Calculated properties

F2 Lu1 Se2 Y1 (#166), -0.8% (0001) biaxial strain
functional: GGA-PBE
remark: without LO-TO splitting
ω_max(Γ): 419 cm⁻¹

ordered Mg₀.₅Zn₀.₅Se (#156)
functional: GGA-PBE
remark: without LO-TO splitting
ω_max(Γ): 281 cm⁻¹

Al2 Ba1 O6 Ti1 (#123)
functional: SevenNet-l3i5 (machine-learned potential)
remark: without LO-TO splitting
ω_max(Γ): 1014 cm⁻¹

cubic CaF₂
functional: rSCAN
remark: without LO-TO splitting
ω_max(Γ): 332 cm⁻¹
measured: highest zone-centre phonon 323 cm⁻¹ (fluorite, single crystal, 300 K, Raman spectroscopy)